Within DFT (PBE), the point defect Pb_Ga in rhombohedral ordered Sc0.5Ga0.5N (R-3m) (1 of 7 replaced) is found to have a lattice constant a of 3.191 Å, a lattice constant c of 15.21 Å, a mean distance from the doped site to its 6 nearest neighbours of 2.375 Å and a change in volume per atom of 4.969 %.
Within DFT (PBEsol), a (100)-oriented surface of monoclinic CoNiSi4 (C2/m) (18.5 Å slab) is found to have a work function of 4.95 eV.
A (100)-oriented surface of polar orthorhombic ZrO2 (7.9 Å slab) was studied in r2SCAN0, where its ionization potential equals 9.05 eV.
A two-dimensional crystal of monoclinic Ge4NF4Cl (Cm) (2L) was studied in DFT-LDA (remark: doubtful), where its electron affinity equals 2.65 eV.
tetragonal Fe2CoNi (P4/mmm) was studied in DFT (PBE), where its density of states within about 0.2 eV of the Fermi level equals 1.197 states/eV per atom, its spin polarisation near the Fermi level equals -73.64 %, its largest spin moment on one atom equals 2.821 μB, its elastic constant C11 equals 182.9 GPa, its elastic constant C12 equals 196.0 GPa and its elastic constant C13 equals 165.3 GPa.
Within optB88-vdW, a two-dimensional crystal of 1T-PtSe2 (P-3m1) (2L) (remark: doubtful: it includes the strain energy of another functional's geometry) is found to have a cleavage energy of 0.38 J/m2.
trigonal Si3Ge2Sn (P3m1) was studied in DFT (PBEsol), where its volume equals 23.2 Å³/atom.
A (110)-oriented surface of cubic AuPdZn2 (Fm-3m) (8.8 Å slab) was studied in DFT (PBEsol) (remark: doubtful: it includes the strain energy of another functional's geometry), where its surface energy equals 1.20 J/m2.
Within r2SCAN meta-GGA, the point defect Cu_Au[0] in L12 Cu3Au (Pm-3m) (32-atom supercell, Cu-rich conditions) is found to have a formation energy of 0.17 eV.
trigonal ordered Ta0.5Nb0.5N (P3m1) was studied in LAK, where its density of states within about 0.4 eV of the Fermi level equals 0.153 states/eV per atom.
Within HSEsol, a (11-20)-oriented surface of rhombohedral ordered Hg0.4Zn0.6S (R3m) (7.8 Å slab) is found to have a computed smallest direct gap of 2.404 eV.
A (11-20)-oriented surface of rhombohedral Hg2AsI (R3m) (8.9 Å slab) was studied in DFT (PBE) (remark: doubtful: it includes the strain energy of another functional's geometry), where its surface energy equals 0.04 J/m2.
A (0001)-oriented surface of hexagonal Sn (P6_3/mmc) (H-terminated 15.1 Å slab) was studied in DFT (PBEsol) (remark: doubtful), where its density of states within about 0.2 eV of the Fermi level equals 0.023 states/eV per atom.
A (11-20)-oriented surface of WC-type CrC (P-6m2) (8.0 Å slab) was studied in optB88-vdW (remark: doubtful), where its density of states within about 0.2 eV of the Fermi level equals 0.650 states/eV per atom.
A (010)-oriented surface of monoclinic Li3Al2GaO6 (C2/m) (4.3 Å slab) was studied in HSE06@PBE, where its computed smallest direct gap equals 4.104 eV.
Ge substituting for Si in NbSi2 (P3112) (1 in 18) was studied in DFT (PBEsol), where its lattice constant a equals 4.777 Å, its lattice constant c equals 6.583 Å, its mean distance from the doped site to its 14 nearest neighbours equals 2.861 Å and its change in volume per atom equals 0.566 %.
The point defect V_Cl[0] in hexagonal perovskite CsMgCl3 (30-atom simulation cell) was studied in PBE+D3(BJ), where its net spin moment of the cell equals 0.999 μB and its largest spin moment on one atom equals 0.047 μB.
A (010)-oriented surface of monoclinic GeSiN2O (Cc) (8.6 Å slab) was studied in SevenNet-0 (machine-learned potential), where its surface energy equals 1.76 J/m2.
Within DFT-LDA, the point defect Te_P (site 2 of 3) in rhombohedral ordered AlP0.75As0.25 (R3m) (1 of 12 replaced) (remark: doubtful) is found to have a net spin moment of the cell of 0.000 μB and a largest spin moment on one atom of 0.000 μB.
tetragonal ordered Hf0.5Zr0.5Ge0.5Si0.5O4 (I-4) was studied in TASK (remark: doubtful), where its hole mass (harmonic mean over directions) equals 1.705 m_e.
Within rev-vdW-DF2, rhombohedral As3P (R-3m) is found to have an elastic constant C44 of 47.05 GPa, an energy of mixing from As and P in the R-3m structure of 23.02 meV/atom, a Poisson's ratio (Hill average) of 0.223, a longitudinal speed of sound in a polycrystal of 4.320 km/s, a transverse speed of sound in a polycrystal of 2.581 km/s and an elastic Debye temperature of 308.9 K.
Within DFT-LDA, a (100)-oriented surface of tetragonal TiMoN (I-4m2) (6.4 Å slab) is found to have a work function of 4.20 eV.
Within r2SCAN meta-GGA, ScInTa2O8 (Cm) is found to have a mean distance from Sc to its 7 nearest neighbours of 2.265 Å and a mean distance from In to its 7 nearest neighbours of 2.306 Å.
monoclinic Sn2Ge5C (Pm) was studied in DFT (PBEsol), where its mean distance from C to its 4 nearest neighbours equals 2.185 Å.
A (11-20)-oriented surface of trigonal ordered Mg0.25Zn0.75S0.5Se0.5 (P3m1) (3.9 Å slab) was studied in DFT (PBEsol), where its mean distance to the nearest neighbour equals 2.310 Å, its distance between the film's outermost nuclei equals 2.722 Å and its shortest distance between two atoms equals 2.241 Å.
A film, in (100) orientation, of Ta3B2 (approximately 9 Å thick, with Mo on the outermost Ta sites) was studied in r2SCAN meta-GGA, where its work function equals 4.41 eV.
Within DFT (PBEsol), the point defect V_Cu[0] in 3R-LaCuO2 (32-atom simulation cell) is found to have a net spin moment of the cell of 0.999 μB and a largest spin moment on one atom of 0.132 μB.
The point defect N_O (site 1 of 3) in tetragonal ordered Ba0.5Sr0.5TaO3 (P4/mmm) (1 of 24 replaced) was studied in r2SCAN meta-GGA (remark: doubtful), where its substitution energy equals 1.77 eV.
hexagonal Ag2O was studied in r2SCAN meta-GGA, where its volume equals 14.2 Å³/atom. In the lab, Ag2O (Pn-3m) shows a volume of 17.98 Å³/atom (diffraction).
The (010) surface of FeB4 (Pnnm) (5.3 Å film) was studied in WC (remark: doubtful: it includes the strain energy of another functional's geometry), where its surface energy equals 3.96 J/m2.
The point defect Sn_Ta (site 1 of 3) in rhombohedral Ta3NbC3 (R3m) (16.7% Sn doping) was studied in DFT (PBEsol) (remark: doubtful: the average over energy may be far from the value at the Fermi level itself, and can even change the other way), where its density of states within about 0.4 eV of the Fermi level equals 0.370 states/eV per atom.
Within PET-OMAD-S (machine-learned potential), rhombohedral Ga7P4Sb3 (R3) is found to have a volume of 23.2 Å³/atom.